Computed values

Within LDA, Bi2Ge3Te6 (R-3m, no. 166) (compare: mixture) is found to have a volume in LDA of 28.51 Å³ per atom and a formation energy in LDA of -0.136 eV per atom. When it is measured, the formation enthalpy is -234 kJ/mol. When Bi2Ge3Te6 (R3m) is measured, the volume is 28.37 Å³/atom (diffraction).
TlLuSe2 (R-3m) (compare: elements) was studied in LDA, where its volume in LDA equals 25.73 Å³ per atom and its formation energy in LDA equals -1.301 eV per atom.
NiScAsO6 (P312) (compare: mixture) was studied in LDA, where its volume in LDA equals 9.70 Å³ per atom and its formation energy in LDA equals -2.061 eV per atom.
Sc3CNF2 (P21/m, no. 11) (compare: mixture) was studied in LDA, where its volume in LDA equals 12.00 Å³ per atom and its formation energy in LDA equals -2.514 eV per atom.
Within LDA, KNi4Sb2 (R-3m, no. 166) (compare: mixture) is found to have a volume in LDA of 17.94 Å³ per atom and a formation energy in LDA of -0.261 eV per atom.
Sn9Si16O30S20 (C2) (compare: mixture) was studied in LDA, where its volume in LDA equals 17.83 Å³ per atom and its formation energy in LDA equals -2.014 eV per atom.
TaZn3 (Pm-3m) (compare: unasked) was studied in LDA, where its volume in LDA equals 14.00 Å³ per atom and its formation energy in LDA equals -0.109 eV per atom.
BiZnO2Cl (P4mm, no. 99) (compare: mixture) was studied in LDA, where its volume in LDA equals 16.91 Å³ per atom and its formation energy in LDA equals -1.544 eV per atom.
Within LDA, Ba3MoO6 (P21/c, no. 14) (compare: mixture) is found to have a volume in LDA of 16.00 Å³ per atom and a formation energy in LDA of -2.902 eV per atom.
Within LDA, Na2In2GeS6 (I-42d, no. 122) (compare: mixture) is found to have a volume in LDA of 25.01 Å³ per atom and a formation energy in LDA of -0.724 eV per atom. Measurements on Na2In2GeS6 (Cc) find a volume of 25.07 Å³/atom (293 K, diffraction).
MgTa2O6 (P42/mnm) (compare: structure) was studied in LDA, where its volume in LDA equals 11.09 Å³ per atom and its formation energy in LDA equals -3.200 eV per atom. Experimentally, it has a volume of 11.38 Å³/atom (diffraction).
Within LDA, CaNb2N2 (R-3m, no. 166) (compare: mixture) is found to have a volume in LDA of 13.08 Å³ per atom and a formation energy in LDA of -1.257 eV per atom.
KO3 (I4/mcm) (compare: mixture) was studied in LDA, where its volume in LDA equals 14.74 Å³ per atom, its formation energy in LDA equals -0.880 eV per atom and its largest moment on an atom in LDA equals 0.26 μB. In experiments on KO3 (I4/mcm), the volume is 16.35 Å³/atom (diffraction) and the formation enthalpy is -260.2 kJ/mol, or -0.6742 eV/atom (298 K).
BePt(CN)2 (R3m, no. 160) (compare: mixture) was studied in LDA, where its volume in LDA equals 10.06 Å³ per atom and its formation energy in LDA equals -0.114 eV per atom.
MgZr2Ni2 (P4/mbm, no. 127) (compare: mixture) was studied in LDA, where its volume in LDA equals 16.19 Å³ per atom and its formation energy in LDA equals -0.403 eV per atom.
TaRhP (Pnma, no. 62) (compare: mixture) was studied in LDA, where its volume in LDA equals 13.63 Å³ per atom and its formation energy in LDA equals -0.901 eV per atom.
CaFeF5 (C2/c, no. 15) (compare: mixture) was studied in LDA, where its volume in LDA equals 13.70 Å³ per atom, its formation energy in LDA equals -3.044 eV per atom and its largest moment on an atom in LDA equals 3.76 μB. In experiments on CaFeF5 (P21/c), the volume is 14.11 Å³/atom (diffraction).
Y2Rh3Si (R-3m) (compare: mixture) was studied in LDA, where its volume in LDA equals 16.42 Å³ per atom and its formation energy in LDA equals -1.005 eV per atom.
Within LDA, IrTeBr (P63mc, no. 186) (compare: mixture) is found to have a volume in LDA of 24.04 Å³ per atom and a formation energy in LDA of -0.201 eV per atom.
Within LDA, CuF3 (R-3c) (compare: mixture) is found to have a volume in LDA of 10.77 Å³ per atom, a formation energy in LDA of -1.529 eV per atom and a largest moment on an atom in LDA of 0.69 μB.
Within LDA, Li2BaCl4 (I-42m, no. 121) (compare: mixture) is found to have a volume in LDA of 22.62 Å³ per atom and a formation energy in LDA of -2.211 eV per atom.
Within LDA, Gd(OH)3·H2O (P21, no. 4) (compare: mixture) is found to have a volume in LDA of 7.59 Å³ per atom, a formation energy in LDA of -1.932 eV per atom and a largest moment on an atom in LDA of 6.81 μB.
CsCdAs (P63/mmc, no. 194) (compare: structure) was studied in LDA, where its volume in LDA equals 32.44 Å³ per atom and its formation energy in LDA equals -0.411 eV per atom.
Within LDA, LiScZrO4 (Pmc21, no. 26) (compare: mixture) is found to have a volume in LDA of 11.41 Å³ per atom and a formation energy in LDA of -3.481 eV per atom.
Within LDA, BeAl2C2 (Pnma, no. 62) (compare: mixture) is found to have a volume in LDA of 9.76 Å³ per atom and a formation energy in LDA of -0.155 eV per atom.
Within LDA, Sr2PdGe2O7 (C2/c, no. 15) (compare: mixture) is found to have a volume in LDA of 13.62 Å³ per atom and a formation energy in LDA of -2.263 eV per atom.
Cu2MnO4 (Imma, no. 74) (compare: mixture) was studied in LDA, where its volume in LDA equals 9.50 Å³ per atom, its formation energy in LDA equals -1.260 eV per atom and its largest moment on an atom in LDA equals 2.07 μB.
Within LDA, CaCuAs (P63/mmc, no. 194) (compare: mixture) is found to have a volume in LDA of 18.54 Å³ per atom and a formation energy in LDA of -0.870 eV per atom.
Cs2LiScBr6 (Fm-3m, no. 225) (compare: structure) was studied in LDA, where its volume in LDA equals 28.78 Å³ per atom and its formation energy in LDA equals -1.812 eV per atom.
Within LDA, Bi3NF6 (Pbcm) (compare: mixture) is found to have a volume in LDA of 14.03 Å³ per atom and a formation energy in LDA of -2.042 eV per atom.
Ni6Be3Si2 (R-3m) (compare: mixture) was studied in LDA, where its volume in LDA equals 9.34 Å³ per atom and its formation energy in LDA equals -0.554 eV per atom.
Within LDA, AlB2-type TaB2 (P6/mmm) (compare: mixture) is found to have a volume in LDA of 8.85 Å³ per atom and a formation energy in LDA of -0.719 eV per atom. In experiments on TaB2 (P6/mmm), the volume is 8.93 Å³/atom (diffraction) and the formation enthalpy is -209.2 kJ/mol (hexagonal, 298 K).